Calculated properties

LiAgH2 in Pmn21; LDA; transverse speed of sound in a polycrystal: 2.261 km/s; elastic Debye temperature: 354.0 K
GeSiO4 in Cmmm; r2SCAN; transverse speed of sound in a polycrystal: 5.851 km/s; elastic Debye temperature: 944.7 K
Al2PAs in R3m; PBEsol; transverse speed of sound in a polycrystal: 3.725 km/s; elastic Debye temperature: 442.9 K
cubic perovskite NaNbO3; PBE; transverse speed of sound in a polycrystal: 4.893 km/s; elastic Debye temperature: 696.7 K
WRuIrCo in Pmmm; PBEsol; transverse speed of sound in a polycrystal: 3.486 km/s; elastic Debye temperature: 487.4 K
Ti in P6/mmm; PBE; transverse speed of sound in a polycrystal: 3.724 km/s; elastic Debye temperature: 477.9 K [expt.: Ti (P63/mmc): transverse speed of sound 3.125 km/s (polycrystal, 295 K); Ti (phase not stated): Debye temperature 420 K (calorimetric, from low-temperature heat capacity)]
KTlAl2H8 in Cmmm; PBEsol; transverse speed of sound in a polycrystal: 2.419 km/s; elastic Debye temperature: 356.1 K
Cd3HgZnTe5 in Cm; PBEsol; transverse speed of sound in a polycrystal: 1.578 km/s; elastic Debye temperature: 164.7 K
Al2AsSb in P-4m2; PBE; transverse speed of sound in a polycrystal: 2.935 km/s; elastic Debye temperature: 324.4 K
Sr3Si2P4 in C2/c; PBEsol; transverse speed of sound in a polycrystal: 3.176 km/s; elastic Debye temperature: 361.4 K
Hg2ZnSe3 in C2; PBE; transverse speed of sound in a polycrystal: 1.124 km/s; elastic Debye temperature: 123.4 K
MgCd2SeTe2 in Cm; PBEsol; transverse speed of sound in a polycrystal: 1.640 km/s; elastic Debye temperature: 173.6 K